According to PBE, AlInO₃ in R3m, No. 160 has a volume of 11.2 Å³ per atom.

At the mBJ level, AlBNAs in R3m shows a directionally averaged hole effective mass (harmonic mean) of 0.326 m_0.

At the PBEsol level, Ca2PBr in R-3m (on the lattice of Ca2PI) shows an average distance from each atom to its closest neighbor of 2.963 Å and an average nearest-neighbor distance at the 6-coordinate Br site of 3.303 Å.

According to PBEsol, GaTiY in P4/nmm, No. 129 has a theoretical Eg of 0.00 eV.

Measurements on unstrained MgSe (zincblende, F-43m) find a band gap of 4.0 eV. According to GW (G0W0@PBE), rock-salt magnesium selenide (+5.4% shear strain between [110] and [001]) has a theoretical Eg (direct) of 3.569 eV.

In the lab, Zr2Ga (I4/mcm) shows a volume of 20.39 Å³/atom (diffraction). At the r2SCAN level, Zr2Ga in I4/mcm shows a volume of 20.3 Å³ per atom.

According to WC, hexagonal vanadium diboride has a DOS near EF (about ±0.4 eV) of 0.385 states/eV per atom.

According to SevenNet-0 (machine-learned potential), antifluorite Rb2Se in Fm-3m (+0.75% biaxial strain in the (001) plane) has an energy relative to the unstrained structure of 0.402 meV/atom and a mean in-plane stress (negative in compression) of 0.191 GPa.

According to PBEsol, TiAgAl2 in P3m1 has a volume of 16.2 Å³ per atom.

Experimentally, NaBr (Fm-3m) has a band gap of 7.1 eV. According to GW (G0W0@LDA), NaCl-type sodium bromide has a theoretical Eg of 6.54 eV.

At the optB86b-vdW level, NbW₂CN₂ in P3m1, No. 156 shows an E_f of -0.59 eV/atom.

According to r2SCAN, ordered Ga₀.₅Al₀.₅N in P4/mmm, No. 123 (-3% uniaxial strain along [001]) has a lowest optical phonon frequency at Γ (imaginary shown as negative) of 218.6 cm-1.

At the PBE0 level, Ga2AsN in P-4m2 (remark: doubtful: the k-mesh, or the interpolation on it, may be too coarse) shows a theoretical Eg of 0.54 eV.

According to LDA, ordered AlP₀.₅Sb₀.₅ in P4̄m2, No. 115 (+1.5% uniaxial strain along [001], other dimensions held) (remark: doubtful) has a conduction-band effective mass of 0.26 m_0.

As measured, CaTe (B1, Fm-3m) at ambient pressure has a density of 4.33 g/cm³. As measured, CaTe (rock-salt, Fm-3m) at ambient pressure has a = 6.34 Å (298 K). According to PBEsol, B1 calcium telluride (at 0.5 GPa) has an a-axis length of 6.266 Å, a ρ of 4.526 g/cm3, an average distance from each atom to its closest neighbor of 3.133 Å, a shortest bond length from Ca to its first coordination sphere of 3.133 Å, a distance from calcium to the furthest atom in its first coordination sphere of 3.133 Å and a (V − V0)/V0 of -1.204 %.

At the PET-OMat-S (machine-learned potential) level, ordered Al₀.₅In₀.₅N in R3̄m, No. 166 shows an E_f of -0.37 eV/atom.